Calculated properties

MgCaSbI (space group R-3m) by rVV10 -> calculated Eg^dir 1.950 eV
TiHfGe2O8 (space group Imm2), neutral missing germanium atom (VGe) (site 1 of 2), 24-atom supercell, referenced to the pure elements by DFT (PBEsol) (remark: doubtful) -> formation energy 10.79 eV
LaCoGe3 (space group I4mm) by DFT (r2SCAN) -> lattice parameter a 4.342 Å, length of lattice vector c 9.846 Å, mass density 7.436 g/cm^3, average nearest-neighbour interatomic distance 2.488 Å, minimum atomic pair distance r_min 2.294 Å [experiment: a = 4.351, c = 9.872 Å (tetragonal BaNiSn3 type, 300 K, powder X-ray diffraction)]
Cd4TeSe2S (space group Cm) by Stillinger-Weber (force field) -> bulk modulus B0 52 GPa
Al4Ni3Pt (space group I4/mmm), (100) surface plane, thickness t = 8.2 Å by DFT (r2SCAN) -> vacuum work function 4.81 eV
Nb2FeB2 (space group P4/mbm) by hybrid DFT (HSE06) -> total magnetic moment per atom 0.48 μB per atom
Al8Ni2Rh4RuIr (space group Imm2) by SOGGA (remark: doubtful: it includes the strain energy of another functional's geometry) -> mixing energy relative to RuRh2NiAl4 and IrRh2NiAl4 in the Amm2 structure 2.101 meV/atom
MnLa4OSe6 (space group P63mc), sulfur incorporated on the selenium sublattice (SSe) (5-fold site), 1/12 substitution by hybrid DFT (HSE06) -> calculated largest gap near EF 2.583 eV, calculated highest occupied to lowest unoccupied eigenvalue gap 2.583 eV, total spin magnetic moment of the cell 10 μ_B, highest spin magnetic moment among all atomic sites 4.453 μ_B
In2Al2AsSb3 (space group P1), (010) surface, 6.6 Å film by optPBE-vdW (remark: doubtful: it includes the strain energy of another functional's geometry) -> γ_surf 0.56 J m-2
AlCu2Ag (space group P4mm), neutral antisite silver on the copper sublattice (AgCu) (8-fold site), simulation box of 32 atoms by DFT (r2SCAN) -> mean outward relaxation of the nearest neighbours around the defect 0.088 Å, maximum host-atom displacement 0.118 Å
Sn3S3Se2Te (space group Cm), 2D slab, 2 ML by r²SCAN+D3(BJ) -> cleavage energy 0.31 J m-2
zinc oxide (space group Pbca), (001) surface plane, thickness t = 8.4 Å by HSEsol -> ionisation energy 6.94 eV [experiment: ZnO (P63mc): ionisation energy 7.82 eV (photothreshold)]
RhPCl2 (space group P3m1), sheet, 1 layer by HSE06+D3 -> cleavage energy 0.21 J m-2
TiMo3Se2Te6 (space group P3m1), P substituting for Te (site 1 of 6), 1 in 18 by HISS -> density of states N(E) averaged over approximately EF ± 0.4 eV 0.165 states/eV per atom
SnRh (space group P-3m1), cobalt incorporated on the rhodium sublattice (CoRh), 1/18 substitution by DFT (r2SCAN) -> lattice parameter a 3.904 Å, length of lattice vector c 5.722 Å, average distance from the impurity site to the 8 nearest atoms 2.627 Å, volume change per atom -0.894 %
RuW2Ta2 (space group I4/mmm), neutral missing ruthenium atom (VRu), simulation box of 25 atoms by DFT-LDA -> density of states N(E) averaged over approximately EF ± 0.4 eV 0.595 states/eV per atom
PdRh2Ti3 (space group P4/mmm), (110) surface plane, thickness t = 4.1 Å by r²SCAN+SOC (remark: doubtful: it includes the strain energy of another functional's geometry) -> γ_surf 1.90 J m-2
PtRhIr2 (space group P4/mmm), neutral antisite platinum on the iridium sublattice (PtIr), simulation box of 32 atoms by WC -> density of states N(E) averaged over approximately EF ± 0.4 eV 1.313 states/eV per atom
TlCs2Sb (space group Imm2), (100) surface plane, thickness t = 9.2 Å by DFT (PBEsol) -> CBM depth below vacuum 1.23 eV
Pt4Co3Mn2Fe (space group Amm2) by DFT (r2SCAN) -> volume 13.7 Å^3/atom
Hf2IrSi2 (space group Immm) by DFT (PBEsol) -> bulk modulus B0 197 GPa
Gd3SbO7 (space group Cmcm), H substituting for O (site 1 of 4), 1 in 28 by DFT (PBEsol) (remark: doubtful) -> total spin magnetic moment of the cell 83.22 μ_B, highest spin magnetic moment among all atomic sites 6.827 μ_B
Rh3W (space group Pmmn), (001) surface plane, thickness t = 4.7 Å by hybrid DFT (HSE06) (remark: doubtful: it includes the strain energy of another functional's geometry) -> γ_surf 2.63 J m-2
Cs2Sb (space group Pnma), (010) surface, 9.5 Å film by HISS (remark: doubtful) -> CBM depth below vacuum 1.22 eV
ZrTiMoIr (space group F-43m), Hf substituting for Ti, 1 in 8 by DFT (PBEsol) -> ΔE_sub 0.08 eV
PbLaO2Cl (space group P21/m), barium incorporated on the lanthanum sublattice (BaLa), 1/6 substitution by r²SCAN+rVV10 -> total spin magnetic moment of the cell 1 μ_B, highest spin magnetic moment among all atomic sites 0.227 μ_B
Sn2Ge2S3Se5 (space group Pm) by rVV10 (remark: without LO-TO splitting) -> ω_max(Γ) 289 cm-1
Mo2Nb2S3Se5 (space group Cm), 2D slab, number of layers: 1 by SevenNet-l3i5 (machine-learned potential) (remark: doubtful: it includes the strain energy of another functional's geometry) -> formation energy from the elements -0.83 eV atom⁻¹
In2Ge2O7 (space group Fd-3m), Co substituting for In, 1 in 8 by hybrid DFT (HSE06) -> calculated largest gap near EF 1.760 eV, calculated highest occupied to lowest unoccupied eigenvalue gap 1.760 eV, total spin magnetic moment of the cell 4 μ_B, highest spin magnetic moment among all atomic sites 3.147 μ_B [experiment: undoped In2Ge2O7 (C2/m): band gap 4.43 eV]
Al5RhY (space group P4/mmm), neutral antisite aluminum on the yttrium sublattice (AlY), 56-atom supercell, referenced to the pure elements by r²SCAN+rVV10 (remark: doubtful) -> formation energy 3.44 eV
ZrS2I2 (space group P-1), neutral missing iodine atom (VI) (site 2 of 2), simulation box of 30 atoms by r²SCAN+rVV10 -> calculated largest gap near EF 0.902 eV, calculated highest occupied to lowest unoccupied eigenvalue gap 0.417 eV
B2 GaCo, arsenic incorporated on the gallium sublattice (AsGa), 1/16 substitution by PET-OMat-S (machine-learned potential) -> ΔE_sub 0.88 eV